Pb$_{2}$Pt$_{3}$O$_{8}$ (C2/m, no. 12) by r2SCAN+rVV10 => atomic volume 14 A^3/atom
RhPtAgSn (F-43m, no. 216) by DFT (r2SCAN) => Im ε$_{inter}$ at ħω = 3 eV 11, Im ε$_{inter}$ at ħω = 5 eV 7.1
NiTe2Se2 (C2/m) by r2SCAN+rVV10 => atomic volume 25 A^3/atom
Zn2AsBr (I-42d) by r2SCAN+rVV10 => energy separation between the two highest valence bands 0.00 eV
Ba2Au4In3Sb (P-4m2) by DFT (r2SCAN) => EFG V$_{zz}$ (Ba) -1.84 ×10²¹ V/m², asymmetry parameter of the electric field gradient at Ba 0.40, absolute value of eQV_zz/h at the barium nucleus 10.5 MHz, highest NQR transition frequency for Ba 5.39 MHz, EFG V$_{zz}$ (Sb) -15.3 ×10²¹ V/m², asymmetry parameter of the electric field gradient at Sb 0.00
Zr$_{3}$Ir$_{2}$Pd (Cmmm, no. 65) by DFT (r2SCAN) => width of the hyperbolic region 0.00 eV, ⟨ε$_{2}$^inter⟩ (800–2500 nm) 46
CoPaI$_{6}$ (P-31m, no. 162) by hybrid DFT (HSE06) => calculated band gap 1.6 eV
Ca$_{2}$GaSn$_{2}$ (C2/m, no. 12) by DFT (r2SCAN) => ħω_p 2.33 eV, r.m.s. Fermi speed 3.97 ×10⁵ m/s, ρ$_{0}$ × λ 38.3 ×10⁻¹⁶ Ω m², smallest principal plasma frequency 2.27 eV, maximum plasma energy ħω_p 2.38 eV, ρλ product along the best axis 37.0 ×10⁻¹⁶ Ω m²
EuAl$_{2}$Ge (Pnma, no. 62) by DFT (r2SCAN) => stiffness coefficient c$_{11}$ 112 GPa, stiffness coefficient c$_{12}$ 38.4 GPa, stiffness coefficient c$_{13}$ 20.9 GPa, stiffness coefficient c$_{22}$ 106 GPa, stiffness coefficient c$_{23}$ 26.0 GPa, stiffness coefficient c$_{33}$ 153 GPa
RhNb4S8 (P63/mmc) by DFT (r2SCAN) => Im ε$_{inter}$ at ħω = 0.5 eV 27, Im ε$_{inter}$ at ħω = 0.75 eV 22, Im ε$_{inter}$ at ħω = 1 eV 13, Im ε$_{inter}$ at ħω = 1.25 eV 12, Im ε$_{inter}$ at ħω = 1.5 eV 5.9, Im ε$_{inter}$ at ħω = 2 eV 9.5
beta-sodium manganese dioxide by hybrid DFT (HSE06) => largest sphere-integrated Mn moment magnitude 3.31 μB; vs observed: NaMnO2 (C2/m): ordered moment 2.92 μB (for Mn, neutron powder diffraction)
Sc4AgAl (C2/m) by DFT (r2SCAN) => ρλ along the worst axis 28.0 ×10⁻¹⁶ Ω m², current spin polarisation P 5 %
CaRh$_{2}$RuO$_{6}$ (R3, no. 146) by DFT (r2SCAN) => μ_Ru 1.06 μB
potassium hydrogen oxalate (P2$_{1}$/c, no. 14) by r2SCAN+rVV10 => electron DOS effective mass 2.4 mₑ, N$_{C}$ (300 K) 9.4e+19 per cm³, E$_{CB2}$ − E$_{CB1}$ 0.00 eV, effective mass (holes) 2.9 mₑ, hole DOS mass m$_{dh}$ 8.1 mₑ, N$_{V}$ (300 K) 5.8e+20 per cm³
Na2LiF3 (Immm) by DFT (r2SCAN) => enthalpy of formation -3.0 eV/atom
KAgHgCl4 (P21/m) by r2SCAN+rVV10 => E_above_hull 73 meV per atom, atomisation energy per atom 2.60 eV/atom, volumetric mass density 4.42 g/cc, formation enthalpy with spin-orbit coupling -1.158 eV/atom
LaFe$_{4}$Cm$_{3}$O$_{12}$ (Pm, no. 6) by hybrid DFT (HSE06) => calculated smallest valence-to-conduction band separation at the same k-point 3.64 eV, calculated band gap including spin-orbit coupling 3.20 eV
Zr$_{4}$NiSi (I422, no. 97) by DFT (r2SCAN) => Im ε$_{inter}$ at ħω = 0.5 eV 100, Im ε$_{inter}$ at ħω = 0.75 eV 62, Im ε$_{inter}$ at ħω = 1 eV 45, Im ε$_{inter}$ at ħω = 1.25 eV 41, Im ε$_{inter}$ at ħω = 1.5 eV 35, Im ε$_{inter}$ at ħω = 2 eV 14
Na$_{3}$In(PO$_{4}$)$_{2}$ (C2/m, no. 12) by DFT (r2SCAN) => n(In 5s) per atom summed over filled states 0.5, barycentre of the filled part of the In 5s band referenced to the valence band edge E$_{v}$ -6.35 eV, n(In 5p) per atom summed over filled states 0.8, barycentre of the filled part of the In 5p band referenced to the valence band edge E$_{v}$ -4.86 eV, n(P 3p) per atom summed over filled states 1.1, barycentre of the filled part of the P 3p band referenced to the valence band edge E$_{v}$ -4.92 eV
PtIn$_{2}$Bi$_{2}$Se$_{2}$ (C2/m, no. 12) by r2SCAN+rVV10 => spectral reflectance R(λ) at 450 nm 51 %, spectral reflectance R(λ) at 550 nm 48 %, spectral reflectance R(λ) at 633 nm 47 %, spectral reflectance R(λ) at 650 nm 48 %
La$_{3}$CuAg$_{2}$ (Cmmm, no. 65) by DFT (r2SCAN) => enthalpy of formation -0.2 eV/atom
MgIn$_{4}$SnS$_{8}$ (R3m, no. 160) by DFT (r2SCAN) => average Bader volume of Mg 6.8 Å³, average Bader volume of In 16.7 Å³, average Bader volume of Sn 19.9 Å³, average Bader volume of S 29.9 Å³
MnRuBe$_{4}$ (F-43m, no. 216) by DFT (r2SCAN) => volume magnetization μ$_{0M}$ 0.63 T, spin polarization at E$_{F}$ 72 %
HfGeS$_{3}$ (Pnma, no. 62) by r2SCAN+rVV10 shifted to the HSE06 gap => long-wavelength refractive index 2.78, optical permittivity ε$_{opt}$ 7.71, index of refraction n for 589 nm light 3.11, Δn (long-wavelength limit) 0.186, Δn at 589 nm 0.294, absorption threshold for vertical transitions at α = 1 μm⁻¹ 1.92 eV